## tetragonal In3As2Sb(100) surface [I-4m2], 4.4 Å thick film
PBEsol results
CBM depth below vacuum: 3.79 eV

## monoclinic VSn2PtS8 [P2], isolated sheet, 1 ML
vdW-DF2 results
magnetic moment: 0.08 μ_B/atom

## In3Al2AsSb4 [R3m], (11-20) surface, 6.7 Å film
r²SCAN results
theoretical VBM–CBM gap: 0.36 eV

## SnGe [F-43m], In substituting for Sn, 12.5% In
PBE results
density of states within about 0.4 eV of the Fermi energy: 0.171 states/eV per atom

## trigonal Cd6Se5Te [P3m1], In_Cd (site 3 of 6), substituted fraction x = 1/18
PBE results
remark: doubtful: the moment doesn't fit the electron count, so bands are partly filled on this k-mesh
total magnetization of the cell: 0.556 μ_B
highest spin moment of any atom: 0.091 μ_B

## trigonal HfSTe [P3m1], isolated sheet, 3L
LDA results
remark: doubtful
work function Φ: 5.11 eV

## monoclinic Ni3Te2(010) surface [P2_1/m], 7.6 Å thick film
PBE results
surface energy: 0.76 J m-2

## GeSiN2O [Cm], (010) surface, 6.0 Å film
PBEsol results
average nearest-neighbor distance: 1.684 angstrom
z_max − z_min of the slab's atomic positions: 5.583 angstrom
shortest interatomic distance: 1.629 angstrom

## Cd3ZnSe4 [P3m1], (11-20) surface, 6.3 Å film
PBEsol results
CBM depth below vacuum: 4.02 eV

## Pb5S4Se [R-3m]
r²SCAN results
remark: doubtful: it includes the strain energy of another functional's geometry
formation enthalpy: -0.69 eV atom⁻¹

## tetragonal Ni2TlS2(101) surface [I4/mmm], 10.7 Å thick film
PBEsol results
surface energy: 0.50 J m-2

## cubic ScGaN2(001) surface [Fd-3m], 6.5 Å thick film
PET-OMAD-S (machine-learned potential) results
surface energy: 1.03 J m-2

## beta-vanadium pentoxide
rev-vdW-DF2 results
theoretical lowest direct bandgap: 1.702 eV
lab value: V2O5 (Pmmn): smallest direct gap = 2.3 eV (powder, diffuse reflectance)

## germanium (Ge), (111) surface plane, d_slab = 16.4 Å, hydrogen termination
PBE+SOC results
theoretical VBM–CBM gap: 0.22 eV

## TaWS2Se2 [P-6m2], neutral W vacancy, 24-atom cell, from the pure elements
MACE-MPA-0 (machine-learned potential) results
remark: doubtful: it includes the strain energy of another functional's geometry
defect formation energy: 3.91 eV

## trigonal Sn2CuAu [P-3m1]
PBEsol results
remark: doubtful: it includes the strain energy of another functional's geometry
E_mix (ref. SnCu and SnAu, both P63/mmc): -14.58 meV atom⁻¹

## rock-salt lead selenide [Fm-3m]
PBEsol results
bulk elastic modulus: 54 GPa
lab value: bulk modulus = 50 GPa

## γ-CuI [F-43m], neutral I vacancy, 32-atom cell, Cu-rich
PBE results
defect formation energy: 2.16 eV

## 2H-tin disulfide, +1.6% biaxial strain in the (0001) plane
HSE06@PBE results
theoretical largest E_g near the Fermi energy: 1.884 eV
theoretical E_LUMO − E_HOMO: 1.884 eV
lab value: unstrained SnS2 (P-3m1): band gap = 2.28 eV (single crystal, XPS and inverse photoemission)

## 1T-titanium diselenide, isolated sheet, 2L
r2SCAN+D3(BJ) results
density of states within about 0.2 eV of the Fermi energy: 0.233 states/eV per atom

## monoclinic W4Se5Te3 [Pm]
LDA results
theoretical largest E_g near the Fermi energy: 0.852 eV
theoretical E_LUMO − E_HOMO: 0.852 eV

## orthorhombic W2GeSi3 [Cmmm]
SevenNet-0 (machine-learned potential) results
bulk elastic modulus: 198 GPa

## rhombohedral Fe2Co [R32], Fe_Co^0, 24-atom host supercell, Fe-rich regime
RPBE results
remark: doubtful: it includes the strain energy of another functional's geometry
defect formation energy: 0.84 eV

## magnesium titanate (MgTiO3), N_O in a sheet, substituted fraction x = 1/18
WC results
theoretical largest E_g near the Fermi energy: 2.058 eV
theoretical E_LUMO − E_HOMO: 0.722 eV

## trigonal Au3AgIn(11-20) surface [P3m1], 4.6 Å thick film
PET-OMat-S (machine-learned potential) results
surface energy: 0.63 J m-2

## SrAgSF [P4/nmm], (100) surface, 4.0 Å film
HSE06@PBE results
CBM depth below vacuum: 3.11 eV

## Mg4CdCuO6 [P2/m]
PBE+D3 results
highest spin moment of any atom: 0.637 μ_B

## monoclinic In2Ga3AlN6 [Cm]
PBEsol results
mean atomic volume: 12.5 Å^3/atom

## TiGeO4 [Cmmm], (010) surface, 16.3 Å film
vdW-DF2 results
CBM depth below vacuum: 6.95 eV

## orthorhombic WMoGeSi3 [Amm2]
PET-OMat-S (machine-learned potential) results
formation enthalpy: -0.29 eV atom⁻¹

## orthorhombic TiMo(010) surface [Cmmm], 9.2 Å thick film
revPBE results
surface energy: 2.16 J m-2

## CoNiSi2 [P4/mmm], (110) surface, 11.8 Å film
PBE results
work function Φ: 4.76 eV